First-principles data

Q: What does r2SCAN give for Li$_{5}$Mg$_{3}$MoO$_{8}$F (space group R3)?
A: The bulk modulus is 95 GPa.

Task: estimate the r2SCAN+U result for MnO(OH) (space group P2$_{1}$).
Answer: theoretical band gap 0.11 eV

Task: estimate the rev-vdW-DF2 result for YBC (space group Cmcm).
Answer: density 4.83 g/cm³, energy above competing phases 48 meV/atom and states at Fermi level 0.19 per eV per atom

Q: What does r2SCAN give for Gd2Cu10P7 (space group R-3m)?
A: The volume is 15.6 Å³/atom.

Task: estimate the r2SCAN result for TlBiOF$_{2}$ (space group P2$_{1}$/m).
Answer: magnetic moment 0.00 μB/atom

Q: What does r2SCAN give for RbSc(SO$_{4}$)$_{2}$ (space group P$\bar{3}$)?
A: The formation energy is -2.22 eV/atom.

Q: What does r2SCAN+U give for double perovskite Ca$_{2}$NiWO$_{6}$?
A: The largest atomic moment is 1.71 μB, the magnetisation is 0.00 T and the lead of parallel spins over the best other order is -10 meV per magnetic atom.
When it is measured, the ordered moment is 1.94 μB (for Ni, 10 K, neutron powder diffraction).

Q: What does r2SCAN give for ScVB4 (space group P6/mmm)?
A: The magnetic moment is 0.00 μB/atom.

Task: estimate the r2SCAN result for Ti$_{6}$HgAlN$_{2}$ (space group Fm$\bar{3}$m).
Answer: volume 14.1 Å³/atom

Task: estimate the PBE0 result for Ba$_{2}$NiPoO$_{6}$ (space group Fm$\bar{3}$m).
Answer: largest atomic moment 1.70 μB, magnetisation 0.00 T and lead of parallel spins over the best other order -57 meV per magnetic atom

Task: estimate the PBE result for TbPt₂Ge (space group No. 62).
Answer: density 13.83 g/cm³, energy above competing phases -39 meV/atom and states at Fermi level 0.35 per eV per atom

Task: estimate the r2SCANh result for MgCdSn (space group F$\bar{4}$3m).
Answer: theoretical band gap 0.00 eV